DFT-PBEsol run on Ba3Au2Ge4 (C2/m, No. 12) finished: bulk modulus K = 53 GPa
PET-OMat-S (machine-learned potential) run on Ni8InAu3Zn4 (Immm, No. 71) finished: bulk modulus K = 149 GPa
DFT-PBEsol run on Sc5CuZn4 (P4/mmm, No. 123) finished: bulk modulus K = 86 GPa
PET-MAD-S 1.6 (machine-learned potential) run on Ba3Zn4Ge2 (C2/m, No. 12) finished: bulk modulus K = 38 GPa
DFT-r2SCAN run on Ga2SnBi2 (I4/mmm) finished: bulk modulus K = 51 GPa
PET-OMat-S (machine-learned potential) run on RuRh8 (I4/mmm, No. 139) finished: bulk modulus K = 250 GPa
PET-OMAD-S (machine-learned potential) run on ScZrPtPd (F-43m, No. 216) finished: bulk modulus K = 144 GPa
DFT-PBEsol run on LiIn2BiSe2 (I-4m2, No. 119) finished: bulk modulus K = 32 GPa
MACE-MPA-0 (machine-learned potential) run on ScCo4Sb2 (P4_2/mnm, No. 136) finished: bulk modulus K = 143 GPa
SevenNet-l3i5 (machine-learned potential) run on VPd2Zn (P4/mmm, No. 123) finished: bulk modulus K = 122 GPa
DFT-r2SCAN run on PuSe (Fm-3m, No. 225) (remark: doubtful) finished: bulk modulus K = 60 GPa [experimental value: bulk modulus = 98 GPa (high-pressure experiment)]
DFT-PBEsol run on LaTl2BiSe4 (P2/m, No. 10) finished: bulk modulus K = 41 GPa
MACE-MPA-0 (machine-learned potential) run on Sc2Rh4Zn2B (I4/mmm, No. 139) finished: bulk modulus K = 151 GPa
PET-MAD-S 1.6 (machine-learned potential) run on Ba3CaTe3Se (Amm2, No. 38) finished: bulk modulus K = 34 GPa
DFT-PBEsol run on TaPdZn2 (P4/mmm) finished: bulk modulus K = 169 GPa
DFT-PBEsol run on LiRaAgAs2 (F222) finished: bulk modulus K = 54 GPa
PET-OMAD-S+D3(BJ) (machine-learned potential) run on ZrPtSSe3 (Pm, No. 6) finished: bulk modulus K = 54 GPa
DFT-PBEsol run on YScAl2 (P4/mmm, No. 123) finished: bulk modulus K = 74 GPa
DFT-PBEsol run on CaZnAsH (R-3m, No. 166) finished: bulk modulus K = 59 GPa
GFN1-xTB (tight binding) run on In5AsP3Sb (P1, No. 1) finished: bulk modulus K = 60 GPa
MACE-MPA-0 (machine-learned potential) run on ScGa2AlN4 (Ama2) finished: bulk modulus K = 158 GPa
MACE-MPA-0 (machine-learned potential) run on Zr3Ti3GaBi2 (P-62m, No. 189) finished: bulk modulus K = 115 GPa
PET-MAD-S 1.6 (machine-learned potential) run on CaRuCuSi2 (I-4m2, No. 119) finished: bulk modulus K = 108 GPa
DFT-r2SCAN run on GdPd2Ga2Si (Cmmm, No. 65) finished: bulk modulus K = 130 GPa